Simulation summary

At the DFT-PBE level, β-Ge₃N₄ in No. 176 (uniaxially strained by +0.8% along [0001]) (remark: without LO-TO splitting) shows an ω_max(Γ) of 861 1/cm. In experiments on unstrained Ge3N4 (Fd-3m), the highest zone-centre phonon is 854 cm⁻¹ (polycrystal, Raman).

At the DFT-PBE level, Pt3Cd3Ge2 in Pmm2 shows a volume per atom of 19 Å3/atom.

At the r²SCAN+rVV10 level, Cs₂S₃ in No. 36 shows a theoretical bandgap energy of 1.7 eV.

At the PET-OMat-S (machine-learned potential) level, MgCd₂ZnS₄ in No. 156 (uniaxially strained by +0.8% along [11-20]) shows a volume per atom of 24 Å3/atom.

At the MACE-MPA-0 (machine-learned potential) level, Sn3Se2 in P21/m (remark: doubtful: it relaxed to a cell whose proportions differ from the given one's by over 8%) shows a formation enthalpy of -0.2 eV per atom.

At the DFT-PBEsol level, HfZr₂TiO₈ in No. 6 (uniaxially strained by -1% along [001]) shows a volume per atom of 20 Å3/atom.

According to DFT-PBEsol, gamma-CuI in No. 216 (under biaxial strain of -0.75% in the (111) plane) has a conduction-band effective mass of 0.14 m₀. When unstrained CuI (γ, zincblende, F-43m) is measured, the electron mass is 0.3 m_e.

According to DFT-PBEsol, Cu₂Si in No. 194 (6 GPa) has a D(E) averaged from about 0.2 eV below to about 0.2 eV above E_F of 0.279 states/eV per atom.

According to AM05, NbNi₃ in No. 59 (under biaxial strain of +2.4% in the (010) plane) has a D(E) averaged from about 0.2 eV below to about 0.2 eV above E_F of 0.661 states/eV per atom.

At the HSE03 level, MoSeTe in No. 187 (under biaxial strain of -2.4% in the (0001) plane) shows a theoretical lowest direct bandgap of 1.091 eV.

According to DFT-PBEsol, Ti₄AlC₂Sn in No. 187 has a volume per atom of 14 Å3/atom.

At the vdW-DF-cx level, SrCaFeBiO₆ in No. 216 (remark: doubtful: it includes the strain energy of another functional's geometry) shows a formation enthalpy of -2.1 eV per atom.

At the r²SCAN+rVV10 level, Zr2S3Te in Pmn21 shows a D(E) averaged from about 0.4 eV below to about 0.4 eV above E_F of 0.262 states/eV per atom.

According to SevenNet-l3i5 (machine-learned potential), γ′-Fe4C in Pm-3m (+3% uniaxial strain along [111]) has an E_strain of 4.327 meV per atom and a longitudinal stress in uniaxial tension (+) or compression (−) of 4.512 GPa.

At the DFT-PBEsol level, a nanosheet of MnPO₃ (remark: not the ground state) shows an electron affinity (EA) of 5.3 eV.

According to PW91, KMgSb in No. 129 (under biaxial strain of -1.5% in the (001) plane) (remark: doubtful) has a direction-averaged hole mass m_h (harmonic mean) of 0.504 m₀.

According to DFT-PBE, CuAu-ordered InGaSb₂ has an a-axis lattice constant of 4.537 angstrom, a lattice parameter c of 6.449 angstrom, a D_calc of 5.354 g cm⁻³ and a mean nearest-neighbor separation of 2.753 angstrom.

According to SevenNet-0 (machine-learned potential), Ni5Au3 in I4/mmm (-1% biaxial strain in the (110) plane) has a volume per atom of 14 Å3/atom.

At the DFT-PBE level, CsNbF₆ in No. 148 (remark: doubtful) shows a lattice parameter c of 8.459 angstrom. In the lab, it shows a = 7.866, c = 8.162 Å (diffraction structure determination).

At the DFT-PBEsol level, CdHgSeTe in P3m1 (-1.5% uniaxial strain along [0001], other dimensions held) (remark: without LO-TO splitting) shows an ω_max(Γ) of 166 1/cm.

At the PBE+D3(BJ) level, TiMoS₂Te₂ in No. 187 (under biaxial strain of -0.75% in the (0001) plane) shows a D(E) averaged from about 0.2 eV below to about 0.2 eV above E_F of 0.663 states/eV per atom, a near-E_F spin polarization of 28.58 %, a largest on-site spin moment of 0.197 μ_B, an E_strain of 1.157 meV per atom and a ⟨σ_∥⟩ (tension positive) of -1.140 GPa.

At the DFT (LDA) level, InGa₃TeSe₃ in No. 156 (under biaxial strain of +0.75% in the (0001) plane) (remark: doubtful: the gap is so narrow that the bands may be crossed or inverted) shows a theoretical bandgap energy of 0.1 eV.

At the EAM (force field) level, CoAgCu₂ in No. 12 (remark: without LO-TO splitting) shows an ω_max(Γ) of 249 1/cm.

At the DFT (LDA) level, K₅NaSe₃ in No. 189 shows a formation enthalpy of -0.9 eV per atom.

According to GW (G0W0 from PBE), rock-salt LiCl in Fm-3m (+0.8% uniaxial strain along [001]) has a theoretical bandgap energy of 9.0 eV. Measurements on unstrained LiCl (Fm-3m) find a band gap of 9.4 eV.

According to DFT-PBEsol, Nb₃V₃S₈ in No. 6 (under biaxial strain of +1.2% in the (100) plane) has a D(E) averaged from about 0.4 eV below to about 0.4 eV above E_F of 0.501 states/eV per atom, an E_strain of 2.756 meV per atom and a ⟨σ_∥⟩ (tension positive) of 2.195 GPa.

According to DFT-PBEsol, TiNbC2 in P4/mmm (+4.5% biaxial strain in the (001) plane) has a D(E) averaged from about 0.2 eV below to about 0.2 eV above E_F of 0.350 states/eV per atom, a mean Fermi velocity ⟨v_F⟩ of 6.117 10⁵ m/s, an E_strain of 78.99 meV per atom and a ⟨σ_∥⟩ (tension positive) of 24.23 GPa.

According to DFT-PBE, Sc4AlN5 in C2/m has a formation enthalpy of -1.7 eV per atom.

At the DFT-PBE level, Cd₂HgZn₃S₆ in No. 156 shows a theoretical lowest direct bandgap of 0.747 eV.

At the hybrid DFT (HSE06) level, Li₂Co₃NbO₈ in No. 166 shows a theoretical lowest direct bandgap of 3.597 eV.

At the HSEsol level, AgH₂N in No. 138 shows a theoretical bandgap energy of 0.6 eV.

At the DFT-PBEsol level, La₂CuTiS₆ in No. 225 shows a D_calc of 4.901 g cm⁻³, a mean nearest-neighbor separation of 2.487 angstrom, an a-axis lattice constant of 9.237 angstrom and an avg. NN distance at the Cu site (6 neighbors) of 2.287 angstrom.